Calculated properties

cubic SnAu (Pm-3m); hybrid DFT (HSE06); volume: 21.8 Å³/atom [measured: SnAu (P63/mmc): volume = 22.35 Å³/atom (diffraction)]
rhombohedral PNi₂GaO₆ (R3); MACE-MPA-0 (machine-learned potential); volume: 9.3 Å³/atom
NiPS3 (C2/m), +1% uniaxial strain along [100]; rev-vdW-DF2; volume: 18.2 Å³/atom
orthorhombic C₅H₃Br₂N (Fmm2); PET-MAD-S 1.6+D3(BJ) (machine-learned potential); volume: 14.4 Å³/atom
rhombohedral PbZn₄S₃Se₂ (R3m); MACE-MPA-0 (machine-learned potential); volume: 24.3 Å³/atom
tetragonal ordered Sn₀.₅Si₆.₅C (P-42m); DFT (PBEsol); volume: 17.8 Å³/atom
monoclinic CH₇N₇O₄ (Pc), pressure: 4 GPa; rVV10; volume: 7.9 Å³/atom [measured: CH7N7O4 (Pc) at ambient pressure: volume = 9.59 Å³/atom (293 K, diffraction)]
BiInF6 (P-3); SevenNet-l3i5 (machine-learned potential) (remark: doubtful: it relaxed to a cell whose proportions differ from the given one's by over 8%); volume: 18.9 Å³/atom
trigonal In₄NAs₃ (P3m1), +3% axial strain in the [0001] direction; DFT (PBEsol); volume: 25.1 Å³/atom
orthorhombic TaV₂Ni₆Cd₃ (Cmmm); BEEF-vdW; volume: 14.3 Å³/atom
ThSnTe3 (P21/m); DFT (PBEsol); volume: 32.6 Å³/atom
Zr3Nb3Ir2 (Pmm2); DFT (r2SCAN); volume: 18.3 Å³/atom
PtCo3Al4 (Im-3m); DFT (PBEsol); volume: 12.2 Å³/atom
Ba3IrO6 (C2/m), -2.4% biaxial strain in the (010) plane; hybrid DFT (HSE06); volume: 16.4 Å³/atom
HfZrO4 (I41/a); MACE-MPA-0 (machine-learned potential); volume: 11.5 Å³/atom
SiSe2 (P21/c), -1% uniaxial strain along [010]; hybrid DFT (HSE06); volume: 27.0 Å³/atom [measured: unstrained SiSe2 (Ibam): volume = 28.25 Å³/atom (diffraction)]